Calculated properties

- tetragonal CoAl₆ (I4/mmm): MEAM (force field) volume 15.1 Å³/atom
- cubic ordered Mg₀.₇₅Cd₀.₂₅O (Pm3̄m), at 6 gigapascals: CHGNet 0.3.0 (machine-learned potential) volume 10.6 Å³/atom
- cubic perovskite KNbO₃: DFT (PBE) volume 13.0 Å³/atom; vs observed: KNbO3 (P4mm): volume 12.98 Å³/atom (diffraction)
- monoclinic WRu₃O₈ (P2/m): DFT-LDA volume 10.4 Å³/atom
- orthorhombic ZnHgSeTe (Pmm2), ε_biax = -1% in the (100) plane: SevenNet-0 (machine-learned potential) volume 29.8 Å³/atom
- CuGa2Al3O8 (Cm): SevenNet-l3i5 (machine-learned potential) volume 11.1 Å³/atom
- orthorhombic TaWO₄ (Cmmm): DFT (PBE) volume 11.7 Å³/atom
- α-quartz GeO2 (P3221): PET-MAD-S 1.6 (machine-learned potential) volume 13.7 Å³/atom; vs observed: volume 13.53 Å³/atom (diffraction)
- Ba2YBiO6 (P4/mmm): DFT (PBEsol) volume 15.9 Å³/atom; vs observed: Ba2YBiO6 (Fm-3m): volume 15.73 Å³/atom (diffraction)
- tetragonal HfMoN₂F₂ (P4̄m2): rVV10 volume 11.3 Å³/atom
- orthorhombic TaW₃ (Ama2), +1.5% [001] uniaxial strain: EAM (force field) volume 17.1 Å³/atom
- orthorhombic HfTa₂NbO₈ (Imm2), -1% [010] uniaxial strain: DFT (PBEsol) volume 11.8 Å³/atom